Simulation summary

B3 BeSe, Ru at the Be position (RuBe), 1 of 27 replaced by HSE06 -> computed widest band gap in the vicinity of the Fermi level 0.469 eV, computed occupied-unoccupied gap 0.401 eV, total magnetic moment per cell 2 μB, maximum spin magnetic moment on a single atom 1.393 μB; vs experiment: undoped BeSe (F-43m): band gap = 4.0 eV
TlCdSbBr6 (space group P312) by LDA -> computed widest band gap in the vicinity of the Fermi level 2.425 eV, computed occupied-unoccupied gap 2.425 eV
ordered Cd0.6Hg0.2Zn0.2S (space group P1), Ga at the Cd position (GaCd) (site 1 of 3), 1 of 9 replaced by HSE06 -> computed widest band gap in the vicinity of the Fermi level 1.565 eV, computed occupied-unoccupied gap 0.000 eV
ordered In0.2Ga0.8As0.2Sb0.8 (space group Cm), neutral As antisite on the Ga site (AsGa) (site 4 of 4), 30-atom simulation cell by LDA (remark: doubtful: the k-points may have missed a band edge, or a crossing of bands) -> computed widest band gap in the vicinity of the Fermi level 0.338 eV, computed occupied-unoccupied gap 0.338 eV
Al2SiO5 (space group Pnnm), Ag at the Al position (AgAl) (6-fold site), 1 of 8 replaced by HSE06 -> computed widest band gap in the vicinity of the Fermi level 3.256 eV, computed occupied-unoccupied gap 2.398 eV; vs experiment: undoped Al2SiO5 (andalusite, Pnnm): band gap = 9.2 eV (300 K, normal-incidence specular reflectance)
Ga5AlAs2Sb4 (space group Pmm2) by HSE06 -> computed widest band gap in the vicinity of the Fermi level 0.932 eV, computed occupied-unoccupied gap 0.932 eV
Sr3Al2Hf3O12 (space group R3), neutral Hf antisite on the Al site (HfAl) (site 2 of 2), 40-atom simulation cell by HISS (remark: doubtful: the moment doesn't fit the electron count, so bands are partly filled on this k-mesh) -> computed widest band gap in the vicinity of the Fermi level 6.484 eV, computed occupied-unoccupied gap 0.000 eV, total magnetic moment per cell 0.758 μB, maximum spin magnetic moment on a single atom 0.084 μB
In3Al3PAs5 (space group P1), neutral Al interstitial, 36-atom cell by PBEsol -> computed widest band gap in the vicinity of the Fermi level 0.459 eV, computed occupied-unoccupied gap 0.000 eV
SrV2O5 (space group P2_1/m), Rb at the Sr position (Rb_Sr), 1 of 4 replaced by HSE06 (remark: doubtful) -> computed widest band gap in the vicinity of the Fermi level 2.407 eV, total magnetic moment per cell 0.000 μB, maximum spin magnetic moment on a single atom 1.001 μB
Ag2CdO4 (space group C2/c), Zn at the Cd position (ZnCd), 1 of 4 replaced by SCAN+rVV10 -> computed widest band gap in the vicinity of the Fermi level 1.178 eV, computed occupied-unoccupied gap 1.178 eV
Fr2MnCl4 (space group I4/mmm), Te at the Cl position (TeCl) (next to 1 Mn), 1 of 16 replaced by HSE06 -> computed widest band gap in the vicinity of the Fermi level 2.663 eV, computed occupied-unoccupied gap 1.206 eV, total magnetic moment per cell 1 μB, maximum spin magnetic moment on a single atom 4.605 μB
pyrite-type SiN2 by HSE06 -> computed widest band gap in the vicinity of the Fermi level 6.900 eV, computed occupied-unoccupied gap 6.900 eV
fergusonite LaNbO4 (space group C2/c), Ru at the Nb position (RuNb), doped with 25% ruthenium by B3PW91 (remark: doubtful) -> computed widest band gap in the vicinity of the Fermi level 2.104 eV; vs experiment: undoped LaNbO4 (monoclinic fergusonite, C2/c): band gap = 4.35 eV (powder, UV-vis diffuse reflectance)
NiAs-type MgTe (space group P63/mmc), Ge substituting for Te, 2.78% Ge by EV93 (remark: doubtful: the cells may be in different spin or electronic states, so their differences needn't come from the stated change) -> computed widest band gap in the vicinity of the Fermi level 0.241 eV, computed occupied-unoccupied gap 0.000 eV; vs experiment: undoped MgTe (F-43m): band gap = 3.6 eV
Zr3PbO8 (space group I-42m), neutral Zr vacancy (8-fold site), 24-atom cell by r2SCAN (remark: doubtful) -> computed widest band gap in the vicinity of the Fermi level 1.080 eV
Cs5AuO2Se (space group P4/mmm), Pt substituting for Au, 1 in 4 by DSH (remark: doubtful) -> computed widest band gap in the vicinity of the Fermi level 3.344 eV